{"compound": "Na2ZnSn2S6", "space_group": "Fdd2", "method": "AM05", "average volume per atom [A^3/atom]": 26, "expt.": "volume 25.28 Å³/atom (293 K, diffraction)"}
{"compound": "MnP-type NiSi", "space_group": "Pnma", "method": "PBE+D3", "bulk modulus [GPa]": 176, "expt.": "bulk modulus 165 GPa (powder, 300 K, synchrotron X-ray diffraction in a diamond anvil cell)"}
{"compound": "wurtz-stannite Cu2MgSiS4", "method": "optB88-vdW", "lattice constant a [Å]": 7.587, "cell length b [Å]": 6.455, "lattice parameter c [Å]": 6.219, "expt.": "a = 7.563, b = 6.448, c = 6.179 Å (293 K, diffraction, on the paper's own axes)"}
{"compound": "Cs2CuCl4", "space_group": "Pnma", "method": "PBE+D3", "isotropic shear modulus [GPa]": 3.75, "Young's modulus (isotropic average) [GPa]": 10.3, "isotropic Poisson ratio ν": 0.372, "elastic stiffness coefficient c11 [GPa]": 22.0, "elastic stiffness coefficient c12 [GPa]": 6.4, "elastic stiffness coefficient c13 [GPa]": 11.1}
{"compound": "Cu6Sn5", "space_group": "C2/c", "method": "optB86b-vdW", "lattice constant a [Å]": 11.036, "cell length b [Å]": 7.317, "lattice parameter c [Å]": 9.880, "interaxial angle β [°]": 98.65, "expt.": "a = 11.022, b = 7.282, c = 9.827 Å (on the paper's own axes)"}
{"compound": "double perovskite Ba2MgWO6", "space_group": "Fm-3m", "method": "PBE+U", "remark": "of the electrons alone, at long wavelengths", "n": 2.10, "birefringence": 0.000}
{"compound": "Cs2W3O9(TeO3)", "space_group": "P63", "method": "PBE0", "elastic stiffness coefficient c33 [GPa]": 41.7, "elastic stiffness coefficient c44 [GPa]": 15.0, "elastic stiffness coefficient c66 [GPa]": 42.7}
{"compound": "rocksalt NaCl", "method": "GGA-PBEsol", "elastic stiffness coefficient c33 [GPa]": 54.9, "elastic stiffness coefficient c44 [GPa]": 12.1, "elastic stiffness coefficient c66 [GPa]": 12.1, "expt.": "C44 12.78 GPa (single crystal, 270 K), C66 12.8 GPa (single crystal)"}
{"compound": "spinel Sn3N4", "method": "revPBE", "average volume per atom [A^3/atom]": 14}
{"compound": "KV4O10", "space_group": "Cmcm", "method": "revPBE", "remark": "it relaxed far from the starting structure; in its own antiferromagnetic order", "total magnetic moment per atom [Bohr magnetons per atom]": 0.0}
{"compound": "orthorhombic Ba2YCu3O7", "method": "r2SCAN+rVV10", "Cu spin moment [Bohr magnetons]": 0.40}
{"compound": "B2 LuPd", "method": "optB86b-vdW", "total magnetic moment per atom [Bohr magnetons per atom]": 0.0}
{"compound": "EuIrGe3", "space_group": "I4mm", "method": "r²SCAN", "bulk modulus [GPa]": 102, "expt.": "bulk modulus 100 GPa (powder, 295 K, synchrotron XRD to 38 GPa in neon)"}
{"compound": "B33 HfPt", "method": "optB86b-vdW", "average volume per atom [A^3/atom]": 19, "expt.": "HfPt (Pm-3m): volume 16.85 Å³/atom (diffraction)"}
{"compound": "FeCr2O4", "space_group": "Fd-3m", "method": "optB88-vdW", "total magnetic moment per atom [Bohr magnetons per atom]": 0.1, "expt.": "saturation moment per atom 0.1143 μB (powder)"}
{"compound": "NaH3Se2O6", "space_group": "P2_1/c", "method": "vdW-DF-cx", "formation energy per atom [eV/atom]": -1.1, "expt.": "formation enthalpy -1316.6 kJ/mol (single crystal, 298.15 K, solution/reaction calorimetry)"}
{"compound": "BiVO2(SeO3)2", "space_group": "P2_1/c", "method": "DFT-LDA", "average volume per atom [A^3/atom]": 13, "expt.": "volume 13.71 Å³/atom (293 K, diffraction)"}
{"compound": "phenakite-type Li2MoO4", "method": "optB88-vdW", "speed of sound for longitudinal waves [km/s]": 4.79, "shear wave velocity [km/s]": 2.39, "Debye temperature θD [K]": 331}
{"compound": "Cu2SnS3", "space_group": "Cc", "method": "r2SCAN+D3", "lattice constant a [Å]": 6.605, "cell length b [Å]": 11.434, "lattice parameter c [Å]": 6.625, "interaxial angle β [°]": 109.64, "expt.": "a = 6.66, b = 11.54, c = 6.66 Å (powder, XRD, on the paper's own axes)"}
{"compound": "Rb3Ta2AsS11", "space_group": "Cc", "method": "BLYP", "remark": "it relaxed far from the starting structure", "average volume per atom [A^3/atom]": 32, "expt.": "volume 25.67 Å³/atom (100 K, diffraction)"}
{"compound": "CsGdZnTe3", "space_group": "Cmcm", "method": "r2SCANh", "formation energy per atom [eV/atom]": -1.4}
{"compound": "fluorite-type SrCl2", "space_group": "Fm-3m", "method": "BEEF-vdW", "isotropic shear modulus [GPa]": 12.2, "Young's modulus (isotropic average) [GPa]": 32.5, "isotropic Poisson ratio ν": 0.327, "elastic stiffness coefficient c11 [GPa]": 64.4, "elastic stiffness coefficient c12 [GPa]": 14.9, "elastic stiffness coefficient c13 [GPa]": 14.9, "expt.": "shear modulus 14.69 GPa (fluorite, 300 K, Hill average from single-crystal constants, resonance), Poisson's ratio 0.327 (fluorite, 298 K, Hill average of single-crystal constants, Brillouin scattering elastic constants), C11 70.2 GPa (195 K, ultrasonic pulse echo), C12 16 GPa (fluorite, single crystal, 300 K, ultrasonic)"}
{"compound": "B2 ZrIr", "method": "HSE", "lattice constant a [Å]": 3.287, "expt.": "a = 3.318 Å (B2)"}
{"compound": "cristobalite-type BPO4", "method": "r²SCAN", "remark": "of the electrons alone, at long wavelengths", "birefringence": 0.00666, "expt.": "size of the birefringence 0.0056 (at 589 nm)"}
{"compound": "rhombohedral CsGeBr3", "space_group": "R3m", "method": "BEEF-vdW", "average volume per atom [A^3/atom]": 40}
{"compound": "3R-AgInO2", "method": "HSE06+D3", "computed Eg (direct) [eV]": 2.64, "expt.": "smallest direct gap 3.0 eV (3-layer polytype, powder, diffuse reflectance)"}
{"compound": "CuCrO2", "space_group": "R-3m", "method": "r2SCAN+D4", "lattice constant a [Å]": 2.945, "lattice parameter c [Å]": 17.109, "expt.": "a = 2.977, c = 17.111 Å (delafossite)"}
{"compound": "Zn2P2S6", "space_group": "C2/m", "method": "r2SCAN+D4", "formation energy per atom [eV/atom]": -0.5}
{"compound": "La2O2(SO4)", "space_group": "C2/c", "method": "r2SCAN0", "computed Eg (direct) [eV]": 8.11, "expt.": "band gap 5.3 eV (monoclinic)"}
{"compound": "Cs2SnP2Se6", "space_group": "P2_1/c", "method": "GGA-PBE", "average volume per atom [A^3/atom]": 36, "expt.": "volume 32.97 Å³/atom (293 K, diffraction)"}
{"compound": "RbPb2Cl5", "space_group": "P2_1/c", "method": "rev-vdW-DF2", "lattice constant a [Å]": 8.994, "cell length b [Å]": 7.978, "lattice parameter c [Å]": 12.531, "interaxial angle β [°]": 90.20}
{"compound": "beta-NaFeO2", "method": "r²SCAN", "Fe spin moment [Bohr magnetons]": 3.53, "expt.": "ordered moment 4.2 μB (β, for Fe, 290 K)"}